First-principles data

monoclinic AlGa$_5$N$_5$Sb (Cm)
functional: LDA
remark: doubtful
DOS near E$_F$ (about ±0.4 eV): 0.111 states/eV per atom

LiLaV2O7 (I-4m2), +3% uniaxial strain along [110], other dimensions held
functional: PBEsol+U
hole effective mass (harmonic mean over directions): 1.433 mₑ
E$_{strain}$: 8.311 meV atom⁻¹
applied uniaxial stress (σ > 0 for tension): 7.324 GPa

cubic K$_2$TeCl$_6$ (Fm$\bar{3}$m), P = 1 GPa
functional: GGA-PBE
atomic volume: 29.0 Å³ per atom
experiment: K2TeCl6 (Fm-3m) at ambient pressure: volume 28.96 Å³/atom (diffraction)

Sc4InN5 (R-3m)
functional: GGA-PBEsol
K$_0$: 207 GPa

hexagonal Sn$_3$P$_2$S$_3$ (P$\bar{6}$2m)
functional: PET-OMat-S (machine-learned potential)
atomic volume: 22.1 Å³ per atom

ordered WS$_{1.5}$Se$_{0.5}$, 2D slab
functional: HSE
remark: doubtful
valence band maximum below the vacuum level: 5.75 eV

MoSSe, 2D slab
functional: GGA-PBE
remark: doubtful
conduction band minimum below the vacuum level: 3.54 eV

cubic NbKH$_3$ (Pm$\bar{3}$m), (111) biaxial strain, ε = -2%
functional: GGA-PBE
cell length a: 3.946 Å
density: 3.653 g/cm³
avg. NN distance r$_{NN}$: 2.130 Å
shortest H–X distance (X in the first shell): 1.973 Å
maximum first-shell bond length around hydrogen: 1.973 Å
out-of-plane strain normal to (111): 1.093 %

rock-salt GeS
functional: r2SCAN+rVV10
ΔE relative to Pnma: 101.3 meV atom⁻¹

trigonal K$_4$SbTaO$_6$ (P3)
functional: r²SCAN
remark: doubtful
hole effective mass (harmonic mean over directions): 5.784 mₑ

SnGeSi6O16 (C2), +2% biaxial strain in the (010) plane
functional: GGA-PBEsol
m$_e$*: 0.84 mₑ

orthorhombic In$_2$Al$_2$PBi$_3$ (Pmm2), +2.25% shear deformation between [001] and [100]
functional: GGA-PBEsol
avg. NN distance r$_{NN}$: 2.616 Å
shortest Bi–X distance (X in the first shell): 2.724 Å
maximum first-shell bond length around bismuth: 2.881 Å

tetragonal Hf$_2$SrBaO$_6$ (P4/mmm), +2% biaxial strain in (001), no Poisson relaxation
functional: GGA-PBEsol
m$_e$*: 0.50 mₑ

tetragonal Al$_2$LuScO$_6$ (I$\bar{4}$2m)
functional: GGA-PBEsol
atomic volume: 9.6 Å³ per atom

3R-MoS$_2$, (0001) biaxial strain, ε = +1.5%
functional: PBE+D3(BJ)
cell length a: 3.199 Å
cell length c: 17.82 Å
density: 5.049 g/cm³
avg. NN distance r$_{NN}$: 2.409 Å
shortest S–X distance (X in the first shell): 2.409 Å
maximum first-shell bond length around sulfur: 2.410 Å
experiment: unstrained MoS2 (3R, R3m): a = 3.16, c = 18.33 Å, density 5.0098 g/cm³ (single crystal)

OsSnS (Pmn21)
functional: vdW-DF-cx
atomic volume: 18.3 Å³ per atom

rhombohedral CrKSe$_2$ (R$\bar{3}$m)
functional: GGA-PBE
density: 4.341 g/cm³
avg. NN distance r$_{NN}$: 2.756 Å
cell length a: 3.856 Å
cell length c: 22.20 Å
⟨d⟩ from the K site to its 6 NNs: 3.259 Å
experiment: a = 3.801, c = 22.056 Å (single crystal, 100 K, single-crystal X-ray diffraction)

cuprokalininite (Cr$_2$CuS$_4$)
functional: GGA-PBE
DOS near E$_F$ (about ±0.4 eV): 0.407 states/eV per atom
near-E$_F$ spin polarization: 81.54 %
max. atomic spin moment m$_s$: 2.713 Bohr magnetons

tetragonal NiCo$_4$Fe$_5$ (P4/mmm)
functional: RPBE
DOS near E$_F$ (about ±0.2 eV): 0.846 states/eV per atom
near-E$_F$ spin polarization: -67.92 %
max. atomic spin moment m$_s$: 2.803 Bohr magnetons

cubic InTlLi$_2$ (F$\bar{4}$3m)
functional: PET-OMat-S (machine-learned potential)
ΔH$_f$: -0.17 eV per atom

rhombohedral Cr$_3$TaSi$_4$ (R3)
functional: GGA-PBEsol
atomic volume: 12.8 Å³ per atom

rhombohedral V$_3$Nb$_3$As$_2$ (R32)
functional: GGA-PBE
shear modulus (VRH average): 88.03 GPa
aggregate Young's modulus Y (VRH): 227.3 GPa
elastic constant C$_{11}$: 292.4 GPa
elastic constant C$_{12}$: 126.6 GPa
elastic constant C$_{13}$: 125.9 GPa
elastic constant C$_{33}$: 291.1 GPa

WN (P63/mmc)
functional: vdW-DF-cx
DOS near E$_F$ (about ±0.2 eV): 0.662 states/eV per atom
mean magnitude of the group velocity on the Fermi surface: 4.408 10⁵ m/s
energy relative to wurtzite: 150.4 meV atom⁻¹

orthorhombic FeCuSeTe (Pmm2)
functional: rev-vdW-DF2
max. atomic spin moment m$_s$: 2.834 Bohr magnetons